{"formula": "Pb2SnTiO6", "sg": "P4/mmm, no. 123", "xc": "r2SCAN+rVV10", "remark": "doubtful", "conduction-band effective mass [m_0]": 0.75}
{"formula": "Sc2GeSiO7", "sg": "Cm", "xc": "DFT (PBEsol)", "density [g cm⁻³]": 3.839, "mean nearest-neighbour (NN) spacing [Å]": 1.752, "length of lattice vector a [Å]": 6.465, "b-axis lattice constant [Å]": 8.599, "c [Å]": 4.820, "lattice parameter β (conventional cell) [°]": 102.4}
{"formula": "SnSrTi2O6", "sg": "Amm2, no. 38", "xc": "DFT (PBEsol)", "remark": "without LO-TO splitting", "highest-frequency Γ mode without LO–TO splitting [cm⁻¹]": 722}
{"formula": "TaNbN2", "sg": "P-6", "xc": "PW91", "heat of formation [eV/atom]": -1.45}
{"formula": "CsRbTeI6", "sg": "F-43m, no. 216", "case": "+4.5% uniaxial strain along [001], other dimensions held", "xc": "hybrid DFT (HSE06)", "calculated lowest direct band-gap energy E_dir [eV]": 2.249}
{"formula": "Ru2IrPdSi8", "sg": "R3m, no. 160", "case": "at 6 GPa", "xc": "PET-OMAD-S (machine-learned potential)", "average volume per atom [Å^3/atom]": 14.6}
{"formula": "NbC", "sg": "P-6m2, no. 187", "measured": "NbC (Fm-3m): shear modulus = 167 GPa (average shear modulus), Young's modulus = 580 GPa", "xc": "DFT (PBEsol)", "density of states N(E) averaged over approximately EF ± 0.2 eV [states/eV per atom]": 0.806, "average vF [10⁵ m/s]": 3.709, "Voigt–Reuss–Hill shear modulus [GPa]": 105.7, "Young's modulus (Voigt–Reuss–Hill average) [GPa]": 282.4, "second-order elastic constant C11 [GPa]": 478.2, "second-order elastic constant C12 [GPa]": 178.9}
{"formula": "ordered Mo0.75W0.25S2", "sg": "Pmm2, no. 25", "case": "-1.6% biaxial strain in the (010) plane", "xc": "HSE06@PBE", "calculated E_gap [eV]": 1.30}
{"formula": "PbCdSe2", "sg": "P4/mmm, no. 123", "xc": "PET-OMAD-S (machine-learned potential)", "remark": "without LO-TO splitting", "highest-frequency Γ mode without LO–TO splitting [cm⁻¹]": 122}
{"formula": "CuC2N2Se2", "sg": "P-1, no. 2", "xc": "PBE+D3(BJ)", "density [g cm⁻³]": 3.518, "mean nearest-neighbour (NN) spacing [Å]": 1.452, "length of lattice vector a [Å]": 3.938, "b-axis lattice constant [Å]": 5.617, "c [Å]": 6.229, "average distance from the Se site to the atoms in its nearest-neighbour shell [Å]": 1.794}
{"formula": "ordered Sc0.5In0.25Al0.25N", "sg": "P2/m, no. 10", "case": "-1% biaxial strain in the (001) plane", "xc": "MACE-MPA-0+D3(BJ) (machine-learned potential)", "average volume per atom [Å^3/atom]": 10.6}
{"formula": "SnGePbSiO8", "sg": "Imm2", "xc": "RPBE", "remark": "doubtful: it includes the strain energy of another functional's geometry", "heat of formation [eV/atom]": -1.33}
{"formula": "GaAl2PAs2", "sg": "P3m1, no. 156", "case": "at 6 GPa", "xc": "GW (G0W0@PBE)", "calculated E_gap [eV]": 1.74}
{"formula": "SiGe", "sg": "R-3m", "case": "+2% biaxial strain in the (10-10) plane", "xc": "PET-OMat-S (machine-learned potential)", "E_strain [meV/atom]": 8.541, "direction-averaged in-plane stress σip (positive for tension) [GPa]": 3.035}
{"formula": "α-quartz SiO2", "sg": "P3221", "xc": "DFT (PBEsol)", "remark": "doubtful", "harmonic mean of the directional hole effective masses [m_0]": 3.266}
{"formula": "ordered GeS0.5Se0.5", "sg": "P21/m, no. 11", "case": "+3.6% biaxial strain in the (001) plane, other dimensions held", "xc": "rev-vdW-DF2", "mean nearest-neighbour (NN) spacing [Å]": 2.498, "shortest Ge–neighbor distance in the first coordination shell [Å]": 2.437, "maximum first-shell bond length around germanium [Å]": 2.623}
{"formula": "GeSiN2O", "sg": "Cc, no. 9", "case": "+0.5% biaxial strain in the (001) plane", "xc": "HSE06@PBE", "calculated E_gap [eV]": 5.34}
{"formula": "Ru9Rh", "sg": "P-6m2, no. 187", "case": "-2.4% biaxial strain in the (0001) plane", "xc": "DFT (r2SCAN)", "length of lattice vector a [Å]": 2.642, "c [Å]": 21.68, "density [g cm⁻³]": 12.83, "mean nearest-neighbour (NN) spacing [Å]": 2.633, "shortest Ru–neighbor distance in the first coordination shell [Å]": 2.619, "maximum first-shell bond length around ruthenium [Å]": 2.689}
{"formula": "layered perovskite Rb2MgF4", "xc": "PET-MAD-S 1.6 (machine-learned potential)", "heat of formation [eV/atom]": -3.39}
{"formula": "Cs2SiF6", "sg": "Fm-3m, no. 225", "case": "at 5 GPa", "xc": "DFT (PBEsol)", "average volume per atom [Å^3/atom]": 16.2}
{"formula": "orthorhombic CaTiO3", "case": "+2% biaxial strain in the (001) plane, other dimensions held", "xc": "DFT (r2SCAN)", "E_strain [meV/atom]": 11.35, "direction-averaged in-plane stress σip (positive for tension) [GPa]": 8.210}
{"formula": "MoCoSi", "sg": "P-62m", "xc": "MACE-MPA-0 (machine-learned potential)", "min. optical phonon freq. at Γ (imag. as negative) [cm⁻¹]": 107.6}
{"formula": "InGa2As3", "sg": "Cm, no. 8", "xc": "DFT (PBE)", "average volume per atom [Å^3/atom]": 25.7}
{"formula": "ordered Sb0.5As1.5Ga", "sg": "Imm2, no. 44", "xc": "DFT-LDA", "remark": "doubtful: it relaxed to a cell whose proportions differ from the given one's by over 8%", "average volume per atom [Å^3/atom]": 23.4}
{"formula": "ordered CuAlS0.5Se1.5", "sg": "C2, no. 5", "xc": "PET-OMAD-S (machine-learned potential)", "min. optical phonon freq. at Γ (imag. as negative) [cm⁻¹]": 58.24}
{"formula": "pyrite-type HAlO2", "case": "+0.8% uniaxial strain along [001]", "xc": "DFT (r2SCAN)", "harmonic mean of the directional hole effective masses [m_0]": 1.133, "E_strain [meV/atom]": 0.559, "longitudinal stress in uniaxial tension (+) or compression (−) [GPa]": 3.322}
{"formula": "shandite Ni3Sn2S2", "case": "+2% biaxial strain in the (11-20) plane", "measured": "unstrained Ni3Sn2S2 (R-3m): volume = 16.25 Å³/atom (diffraction)", "xc": "PET-MAD-S 1.6 (machine-learned potential)", "average volume per atom [Å^3/atom]": 16.8}
{"formula": "HfZrSnO6", "sg": "P3m1, no. 156", "case": "at 10 GPa", "xc": "DFT (PBE)", "average volume per atom [Å^3/atom]": 10.7}
{"formula": "RuCo11", "sg": "Pmm2, no. 25", "case": "-3% biaxial strain in the (001) plane, other dimensions held", "xc": "MACE-MPA-0 (machine-learned potential)", "E_strain [meV/atom]": 34.87, "direction-averaged in-plane stress σip (positive for tension) [GPa]": -18.48}
{"formula": "cubic perovskite CsCdF3", "case": "-2% biaxial strain in the (001) plane", "xc": "SevenNet-0 (machine-learned potential)", "average volume per atom [Å^3/atom]": 18.6}
{"formula": "NiO", "case": "sheet", "xc": "RPBE", "total magnetic moment per atom [μ_B/atom]": 0.63}
{"formula": "Ge5Si7", "sg": "Cm, no. 8", "case": "-0.5% biaxial strain in the (001) plane", "xc": "MACE-MPA-0 (machine-learned potential)", "E_strain [meV/atom]": 0.435, "direction-averaged in-plane stress σip (positive for tension) [GPa]": -0.649}